Calculated properties

WTl₂O₄ [#19], (001) facet by r²SCAN+rVV10 → surface energy 0.32 J/m²
K3ZnH5 [I4/mcm] by r²SCAN → shear modulus 13 GPa, Young's modulus 31 GPa
HfGe [Pnma] by r²SCAN → magnetic moment 0.00 μB per atom
GeSeS [#14] by r²SCAN+rVV10 → formation energy -0.34 eV per atom
MgCa₃Li₆P₂N₈ [#6] by r²SCAN → calculated band gap 2.61 eV
ZnFe₂ [#12] by r²SCAN → bulk modulus 139 GPa
PtNiTa [#59] by r²SCAN → volume 14.5 Å³ per atom
ScGa3Al2 [P4/mmm] by r²SCAN → formation energy -0.27 eV per atom
Ce5Sn4 [P63/mcm] by r²SCAN → volume 30.0 Å³ per atom; vs measured: Ce5Sn4 (Pnma): volume 31.38 Å³/atom (diffraction)
Co3RuPd2 [R3m], (0001) surface by r²SCAN (remark: on the second side of (0001), next to Pd) → barrier to splitting adsorbed H2O in r2SCAN 1.53 eV, barrier to splitting gaseous H2O in r2SCAN 1.25 eV, energy of H2O's fragments side by side in r2SCAN 0.83 eV, transition-state energy for splitting H2O in r2SCAN 1.25 eV
Ta2Mo2O11 [C2/m] by HSE06 → calculated least direct gap 3.35 eV
Zr28Ti8In9Pb3C20Bi8As [P3m1] by r²SCAN → volume 18.5 Å³ per atom